Calculated properties

Q: What does r2SCAN+rVV10 give for TaMoTe$_{3}$I (Pmna, orthorhombic)?
A: The rigidity modulus is 28 GPa and the modulus of elasticity in tension is 68 GPa.

Task: estimate the r2SCAN+U+rVV10 result for Sr$_{3}$CuO$_{2}$(O$_{2}$)$_{2}$ (P2$_{1}$/c, monoclinic).
Answer: rigidity modulus 37 GPa and modulus of elasticity in tension 98 GPa

Q: What does DFT (r2SCAN) give for Y$_{3}$Ru (Pnma, orthorhombic)?
A: The rigidity modulus is 28 GPa and the modulus of elasticity in tension is 74 GPa.

Q: What does r2SCAN+U give for RaNiO$_{3}$ (P6$_{3}$/mmc, hexagonal)?
A: The rigidity modulus is 34 GPa and the modulus of elasticity in tension is 90 GPa.

Task: estimate the r2SCAN+rVV10 result for Ba9(AsO5)(AsO4)5 (P1).
Answer: rigidity modulus 38 GPa and modulus of elasticity in tension 98 GPa

Task: estimate the r2SCAN+rVV10 result for SiOS3 (P1).
Answer: rigidity modulus 6 GPa and modulus of elasticity in tension 15 GPa

Q: What does DFT (r2SCAN) give for Zr$_{2}$Sb$_{2}$N (P-3m1, trigonal)?
A: The rigidity modulus is 25 GPa and the modulus of elasticity in tension is 63 GPa.

Task: estimate the DFT (r2SCAN) result for Y$_{5}$Os$_{3}$ (P4/ncc, tetragonal).
Answer: rigidity modulus 37 GPa and modulus of elasticity in tension 98 GPa

Task: estimate the DFT (r2SCAN) result for NiPt$_{2}$Si$_{6}$ (Immm, orthorhombic).
Answer: rigidity modulus 32 GPa and modulus of elasticity in tension 91 GPa

Task: estimate the DFT (r2SCAN) result for TaNb$_{2}$Ga$_{2}$C$_{2}$ (P-3m1, trigonal).
Answer: rigidity modulus 98 GPa and modulus of elasticity in tension 250 GPa

Task: estimate the r2SCAN+rVV10 result for Cd$_{2}$Al$_{6}$Te$_{11}$ (C2, monoclinic).
Answer: rigidity modulus 18 GPa and modulus of elasticity in tension 46 GPa

Q: What does r2SCAN+U give for ScMoO$_{4}$ (Pbcn, orthorhombic)?
A: The rigidity modulus is 85 GPa and the modulus of elasticity in tension is 221 GPa.

Q: What does DFT (r2SCAN) give for Sr$_{3}$Al(BO$_{3}$)$_{3}$ (R-3, rhombohedral)?
A: The rigidity modulus is 59 GPa and the modulus of elasticity in tension is 149 GPa.

Q: What does DFT (r2SCAN) give for Li$_{23}$Zr$_{12}$N$_{23}$ (R3, rhombohedral)?
A: The rigidity modulus is 110 GPa and the modulus of elasticity in tension is 259 GPa.

Task: estimate the r2SCAN+rVV10 result for mercuric selenide (C2/c, monoclinic).
Answer: rigidity modulus 11 GPa and modulus of elasticity in tension 28 GPa
Experiment gives HgSe (F-43m) a shear modulus of 14.8 GPa (isotropic average of measured elastic constants).

Task: estimate the r2SCAN+rVV10 result for SbAsTe$_{3}$ (C2/m, monoclinic).
Answer: rigidity modulus 19 GPa and modulus of elasticity in tension 46 GPa

Task: estimate the DFT (r2SCAN) result for Zr5Pd4CuSn5 (Imm2).
Answer: rigidity modulus 60 GPa and modulus of elasticity in tension 156 GPa

Q: What does DFT (r2SCAN) give for CsCuZrS3 (Cmcm)?
A: The rigidity modulus is 29 GPa and the modulus of elasticity in tension is 71 GPa.

Q: What does DFT (r2SCAN) give for Ti$_{4}$BeGe$_{5}$Sb$_{2}$ (Amm2, orthorhombic)?
A: The rigidity modulus is 83 GPa and the modulus of elasticity in tension is 201 GPa.

Task: estimate the DFT (r2SCAN) result for Ba$_{4}$Hf$_{3}$O$_{10}$ (I4/mmm, tetragonal).
Answer: rigidity modulus 82 GPa and modulus of elasticity in tension 206 GPa

Task: estimate the DFT (r2SCAN) result for Pt$_{5}$Ag (Pmmn, orthorhombic).
Answer: rigidity modulus 54 GPa and modulus of elasticity in tension 149 GPa

Task: estimate the DFT (r2SCAN) result for Sc$_{5}$Zr$_{2}$B$_{13}$ (Pm, monoclinic).
Answer: rigidity modulus 148 GPa and modulus of elasticity in tension 351 GPa

Task: estimate the DFT (r2SCAN) result for VSbO$_{5}$ (P2$_{1}$2$_{1}$2$_{1}$, orthorhombic).
Answer: rigidity modulus 34 GPa and modulus of elasticity in tension 86 GPa

Q: What does DFT (r2SCAN) give for Cu3VTe3Se (R3m)?
A: The rigidity modulus is 22 GPa and the modulus of elasticity in tension is 54 GPa.